Simulation summary

Co2 Pd1 [Immm], -3% (001) biaxial strain by PBEsol => longest Pd bond length in the first coordination shell 2.604 Å, ε<sub>⊥</sub> (normal to the (001) plane) 3.391 %
Co3 Fe1 [P4/mmm] by PBEsol => electronic DOS in a window of about ±0.2 eV centered on the Fermi energy 1.079 states/eV per atom, average band velocity magnitude at E<sub>F</sub> 3.072 10⁵ m/s, electron spin polarization in an energy window around E<sub>F</sub> -65.37 %, max. atomic spin moment m<sub>s</sub> 2.543 Bohr magnetons
B3 C3 Ho3 Ni2 [P6<sub>3</sub>/m] by PBE => formation energy per atom -0.4 eV per atom
T-YTaO<sub>4</sub> by r2SCAN+rVV10 => harmonic average of the effective mass of holes over crystal directions 1.991 m_e
ZnBeSeTe [P3m1] by PW91 (remark: doubtful: it includes the strain energy of another functional's geometry) => formation energy per atom -0.6 eV per atom
TaNb2P3 [P-6m2] by PBEsol => mean atomic volume 16 A^3/atom
C2 N2 Nb1 Ta7 [Pm], -3.6% (010) biaxial strain by r²SCAN => longest C bond length in the first coordination shell 2.182 Å, ε<sub>⊥</sub> (normal to the (010) plane) 2.782 %
Hf1 Li2 Mo1 O6 [R3] by PBEsol => harmonic average of the effective mass of holes over crystal directions 1.915 m_e
Al1 Ga1 N2 [P3m1] by PBEsol (remark: without LO-TO splitting) => highest Γ-point phonon frequency 700 cm^-1
Co2 Ta1 [Fd-3m] by PBEsol => mean atomic volume 12 A^3/atom; vs measured: volume 12.59 Å³/atom (diffraction)
Ag1 Pt1 [P-6m2] by LDA (VWN) => electronic DOS in a window of about ±0.2 eV centered on the Fermi energy 0.391 states/eV per atom, average band velocity magnitude at E<sub>F</sub> 8.697 10⁵ m/s
Bi1 Ge1 Sb1 Se4 [I-4m2] by vdW-DF-cx => mean atomic volume 27 A^3/atom
BAl2P2As [Imm2] by r²SCAN (remark: doubtful) => conduction-band effective mass 0.33 m_e
K4CaCo3F12 [P-1] by PBE+U => mean atomic volume 16 A^3/atom
Fe1 Te2 Zn1 [R3m] by MACE-MPA-0 (machine-learned potential) (remark: not the ground state) => isotropic shear modulus μ (Hill approximation) 20.45 GPa, VRH Young's modulus 53.14 GPa, elastic stiffness c11 73.76 GPa, elastic stiffness c12 31.98 GPa, elastic stiffness c13 25.76 GPa, elastic stiffness c33 82.61 GPa
Co1 Ni2 Pd3 [Amm2] by LDA (remark: doubtful: it includes the strain energy of another functional's geometry) => formation energy per atom 0.1 eV per atom